Computed values

Within r²SCAN, Gd₂MoO₅ (space group C2/m) is found to have a ρ_calc of 7.47 g/cc, an energy relative to competing phases of 17 meV atom⁻¹, an E_coh of 6.66 eV atom⁻¹ and a DOS at the Fermi level of 0.09 per eV per atom.
LiMg₂CoFeS₅ (space group C2) was studied in r²SCAN, where its compression modulus equals 57 GPa.
Ca₂SnS₄ (space group P2₁/m) was studied in r²SCAN, where its net magnetization equals 0.0 μ_B/atom.
Within r²SCAN, Mn₃Ga₂ (space group I4/mmm) is found to have a largest local moment of 3.68 μ_B, a spontaneous magnetization of 0.04 T, a magnitude of the spin polarization at the Fermi level of 1 % and a lowest energy among non-FM spin configurations, referenced to FM of -62 meV per magnetic atom. Experimentally, Mn1.5Ga (alloy, L1_0, P4/mmm) has a saturation magnetisation of 0.578 T (film, 300 K, on GaAs (001)).
Sc₄B₃Bi (space group P3) was studied in r²SCAN (remark: the magnetic order is undecided), where its largest local moment equals 1.04 μ_B, its spontaneous magnetization equals 0.23 T, its magnitude of the spin polarization at the Fermi level equals 25 % and its lowest energy among non-FM spin configurations, referenced to FM equals 0.0 meV per magnetic atom.
BiSb₂S₅ (space group C2/m) was studied in r2SCAN+rVV10, where its calculated band gap equals 0.2 eV.
Within a fit to the RPA's screening (on r2SCAN's bands), Zn₃TeS₂ (space group P3₁) is found to have a screening wave vector of 1.24 Å⁻¹.
Within r2SCAN+U, SrCeMnCrO₆ (space group P2₁) is found to have a volume per atom of 12 A^3/atom.
Within r²SCAN, YPO4 (space group P-4m2) (no spin) is found to have a volume per atom of 16 A^3/atom. Measurements on YPO4 (I41/amd) find a volume of 11.90 Å³/atom (diffraction).
A (111) slab of ZrTiCr₂Ge₂ (space group P2₁/m) was studied in r²SCAN, where its surface energy σ equals 1.9 J m-2.
A (101̄1) slab of Cs₄CdSbAs (space group R3m) was studied in r²SCAN, where its surface energy σ equals 0.1 J m-2.
Within r²SCAN, VPO₅ (space group P6₃/m) is found to have a volume per atom of 13 A^3/atom. Experimentally, VPO5 (Pnma) has a volume of 11.87 Å³/atom (diffraction).